First-principles data

| compound | symmetry | system | method | calculated energy gap [eV] | experiment |
|---|---|---|---|---|---|
| ReSSe | P-1 | +1% biaxial strain in the (001) plane | GLLB-SC | 1.46 | unstrained ReSSe (alloy, P-1): optical gap 1.39 eV (exciton peak in optical absorption) |
| CaPd$_2$Ge$_2$ | #139 | - | DFT-LDA | 0.00 | band gap 0 eV (a metal, no gap) |
| GeSb2SeTe3 | Imm2 | at 3 GPa | r2SCAN meta-GGA | 0.00 | - |
| PbZnZr$_2$O$_6$ | #123 | - | DFT (PBEsol) | 0.20 | - |